DFT results

## ZrGeSi₂O₈ (space group C2/m, #12)
r2SCAN results
hole mass (harmonic mean over directions): 1.507 m_e

## MgCoO₂ (space group P4/mmm, #123)
PET-OMat-S (machine-learned potential) results
bulk modulus: 103 GPa

## ordered MoSe₁.₅Te₀.₅ (space group P3m1, #156), -0.8% biaxial strain parallel to (0001)
PBEsol0 results
calculated band gap: 1.7 eV
measured: MoSe1.5Te0.5 (alloy, P63/mmc): optical gap 1.42 eV (1 layer, photoluminescence peak)

## TeSeO6 (space group Pmma)
PBEsol results
remark: doubtful
density of states within about 0.4 eV of the Fermi level: 0.497 states/eV per atom

## Ga₂NP (space group R3m, #160), -2.4% [0001] uniaxial strain
PBEsol results
mean transverse strain: 0.582 %

## AuBi₃ (space group P4/mmm, #123)
r2SCAN results
formation energy: 0.2 eV/atom

## HgSnSeTe (space group P4/mmm)
PBEsol results
formation energy: -0.2 eV/atom

## AuGaSeTe (space group R3m, #160)
TPSS results
density of states within about 0.2 eV of the Fermi level: 0.180 states/eV per atom
mean Fermi velocity: 4.033 10⁵ m/s

## ordered Cd₀.₅Hg₀.₅Se (space group R3m, #160)
PET-MAD-S 1.6 (machine-learned potential) results
shear modulus (Hill average): 13.86 GPa
Young's modulus (Hill average): 37.87 GPa
energy relative to the Pmn21 structure: -0.28 meV/atom
Poisson's ratio (Hill average): 0.366
longitudinal speed of sound in a polycrystal: 3.138 km/s
transverse speed of sound in a polycrystal: 1.442 km/s

## PbCdSSe (space group Pmm2, #25)
PET-OMat-S (machine-learned potential) results
lowest optical phonon at the zone centre (negative if imaginary): 32.11 cm⁻¹

## Cu₄NH (space group P4̄3m, #215), +2.4% biaxial strain parallel to (001)
PBE+D3(BJ) results
energy relative to the unstrained cell: 1.728 meV/atom
mean in-plane stress, positive in tension: 1.131 GPa

## MoSe₂, 2D form
PBEsol results
electron affinity: 3.8 eV

## Ni2InSb (space group Immm)
SCAN results
density of states within about 0.2 eV of the Fermi level: 0.517 states/eV per atom
mean Fermi velocity: 4.795 10⁵ m/s

## WS₂ (space group P6₃/mmc, #194), +3% biaxial strain parallel to (0001)
LDA results
calculated band gap: 0.6 eV
measured: unstrained WS2 (2H, P63/mmc): band gap 1.3 eV (bulk)

## YAlB₂N₄ (space group P3m1, #156)
LDA results
electron effective mass: 0.46 m_e

## LiBS2 (space group R3m)
PBE+D3(BJ) results
lowest optical phonon at the zone centre (negative if imaginary): 129.3 cm⁻¹

## Pb₂GeSiO₈ (space group Pmmm, #47)
PBE results
volume: 12 Å³/atom

## rock-salt ScN (space group Fm-3m)
PW91 results
shear modulus (Hill average): 156.8 GPa
Young's modulus (Hill average): 373.7 GPa
elastic constant C11: 393.1 GPa
elastic constant C12: 106.2 GPa
elastic constant C44: 166.5 GPa
Poisson's ratio (Hill average): 0.191

## 2H delafossite CuAlO₂
PET-OMAD-S (machine-learned potential) results
volume: 10 Å³/atom
measured: volume 9.99 Å³/atom (diffraction)

## Pb₇S₄Se₃ (space group R3̄m, #166)
PBE results
bulk modulus: 50 GPa

## MnHg₂Te₃ (space group Cm, #8), +4.5% [010]/[001] shear strain
PBE results
magnetic moment: 0.0 μB/atom

## ordered ZnS₀.₅Se₀.₅ (space group P3m1, #156)
PBE results
hole mass (harmonic mean over directions): 0.345 m_e

## half-Heusler YPtBi
PBE results
volume: 26 Å³/atom

## In4N2PAs (space group Pm)
PET-OMat-S (machine-learned potential) results
volume: 22 Å³/atom

## ScZnAlO₄ (space group R3m, #160), -1.2% biaxial strain parallel to (0001)
PBEsol results
remark: doubtful
hole mass (harmonic mean over directions): 1.841 m_e

## Zr4Cu4HgGe (space group Cmmm), -0.5% biaxial strain in the (010) plane
PBEsol results
volume: 17 Å³/atom

## Bi2S3, sheet
SCAN results
ionization potential: 6.7 eV

## NbO₂, 2D form
PBEsol results
work function: 7.1 eV

## Pb2ZrSnO6 (space group Pmm2), on the lattice of Pb2ZrTiO6
LDA results
mean distance to the nearest neighbour: 2.087 Å
mean distance from the Sn site to its 5 nearest neighbours: 1.994 Å

## GeZrO₄ (space group Pc, #7)
PBEsol results
electron effective mass: 0.94 m_e

## zinc blende InP, +1.5% biaxial strain parallel to (001)
GFN1-xTB (tight binding) results
energy relative to the unstrained cell: 2.840 meV/atom
mean in-plane stress, positive in tension: 1.127 GPa

## ordered CdS₀.₅Se₀.₅ (space group P3m1, #156), 17% unlike-species pairs, P3m1 ordering
RPBE results
formation energy: -0.6 eV/atom